Q: What does r2SCAN give for antiperovskite Sr3SnO (space group Pm-3m)?
A: The cell volume per atom is 27.3 Å³ per atom.

Task: estimate the rigid-ion Morse (force field) result for B1 ZnO ((110) in-plane biaxial strain of -0.75%).
Answer: cell volume per atom 9.0 Å³ per atom
Experiment gives unstrained ZnO (P63mc) a volume of 11.90 Å³/atom (293 K, diffraction).

Task: estimate the PET-OMat-S (machine-learned potential) result for Ni₃CuAl₂ (space group P3m1, No. 156).
Answer: cell volume per atom 12.3 Å³ per atom

Q: What does PBEsol give for Mg₄SnSiO₈ (space group F4̄3m, No. 216)?
A: The cell volume per atom is 10.4 Å³ per atom.

Q: What does HSE06 give for La₂Ni₂AlSi (space group P4mm, No. 99)?
A: The cell volume per atom is 21.0 Å³ per atom.

Task: estimate the BEEF-vdW result for D0c Pt₃Al.
Answer: cell volume per atom 15.3 Å³ per atom

Task: estimate the PET-MAD-S 1.6 (machine-learned potential) result for chalcostibite CuSbS₂ (space group Pnma, No. 62) ((001) in-plane biaxial strain of -1%).
Answer: cell volume per atom 20.7 Å³ per atom
In experiments on unstrained CuSbS2 (Pnma), the volume is 20.70 Å³/atom (diffraction).

Q: What does HSE06 give for Zr₃Rh₂AuAl₃ (space group P6̄2m, No. 189)?
A: The cell volume per atom is 17.5 Å³ per atom.

Task: estimate the r2SCAN result for Y₂Co₂RhGe (space group C2/m, No. 12).
Answer: cell volume per atom 16.2 Å³ per atom

Task: estimate the PBEsol result for VMoCu₂Al₂ (space group P4mm, No. 99).
Answer: cell volume per atom 13.5 Å³ per atom

Task: estimate the r2SCAN+SOC result for Cu₃In (space group Pm3̄m, No. 221).
Answer: cell volume per atom 13.8 Å³ per atom

Q: What does vdW-DF3-opt1 give for Zr₄SnPN₂ (space group P6̄m2, No. 187)?
A: The cell volume per atom is 16.1 Å³ per atom.

Q: What does SevenNet-0 (machine-learned potential) give for SrInGeH (space group P3m1, No. 156)?
A: The cell volume per atom is 22.3 Å³ per atom.

Q: What does r2SCAN+D3(BJ) give for ScIn3AlN5 (space group R3m) (+2% uniaxial strain along [1-100])?
A: The cell volume per atom is 14.3 Å³ per atom.

Task: estimate the LDA+U result for Ti3SeO5 (space group P31m).
Answer: cell volume per atom 14.6 Å³ per atom

Q: What does PBEsol give for Sr₂MnCdO₂Se₂ (space group Cm, No. 8)?
A: The cell volume per atom is 21.4 Å³ per atom.

Task: estimate the CHGNet 0.3.0 (machine-learned potential) result for AlBAs₂ (space group R3m, No. 160) (uniaxially strained by -2% along [11̄00]) (remark: doubtful: it relaxed to a cell whose proportions differ from the given one's by over 8%).
Answer: cell volume per atom 18.0 Å³ per atom

Task: estimate the PET-OMAD-S (machine-learned potential) result for MgSn₃ (space group Pm3̄m, No. 221).
Answer: cell volume per atom 24.8 Å³ per atom

Q: What does PET-OMAD-S+D3(BJ) (machine-learned potential) give for Al3PAs2 (space group P63mc) (-1% uniaxial strain along [1-100])?
A: The cell volume per atom is 21.4 Å³ per atom.

Q: What does PET-MAD-S 1.6+D3(BJ) (machine-learned potential) give for KSbS₂ (space group C2/c, No. 15) (uniaxially strained by +0.75% along [010])?
A: The cell volume per atom is 28.7 Å³ per atom.

Q: What does r2SCAN give for ZrNi₄Au (space group F4̄3m, No. 216)?
A: The cell volume per atom is 13.0 Å³ per atom.

Q: What does TM give for MoGa2Al (space group I4/mmm)?
A: The cell volume per atom is 14.6 Å³ per atom.

Task: estimate the N12 result for CsNaPdH₂ (space group R3m, No. 160).
Answer: cell volume per atom 26.1 Å³ per atom

Q: What does HSE06 give for T′-phase La₂CuO₄ ((110) in-plane biaxial strain of +2%)?
A: The cell volume per atom is 14.7 Å³ per atom.
When unstrained La2CuO4 (Cmce) is measured, the volume is 13.63 Å³/atom (diffraction).